formula	symmetry	case	measured	theory	result
Ta3FeCo8	C2/m	interstitial H	-	r2SCAN	binding energy of one added H atom 0.28 eV; volume that one added H atom takes up 0.8 Å³; change of the cell's net moment with one H atom added -0.99 μB; net moment lost on adding one H atom 0.99 μB
Mg₆As₃P	Ia3̄, cubic	-	-	r2SCAN	energy of formation -0.8 eV per atom
D8m pentamolybdenum trisilicide	-	-	bulk modulus 242 GPa (single crystal, average of single-crystal elastic constants)	r2SCAN	bulk modulus 256 GPa
ThZr₂O₆	P1̄, triclinic	-	-	r2SCAN	bulk modulus 180 GPa
K₃CaY₃Sc₆Ni₆Bi₈Se₃	P3m1, trigonal	-	-	r2SCAN+rVV10	shear modulus 28 GPa; Young's modulus 71 GPa
MgHf₂N₂Se₂	R3̄m, rhombohedral	-	-	r2SCAN+rVV10	shear modulus 76 GPa; Young's modulus 191 GPa
Gd2IrO6	P321	-	-	r2SCAN	net moment 0.0 μB per atom
NbRuSi₂	Pnma, orthorhombic	-	-	LDA	density 7.49 g/cm³; energy above competing phases 3 meV/atom; states at Fermi level 0.37 per eV per atom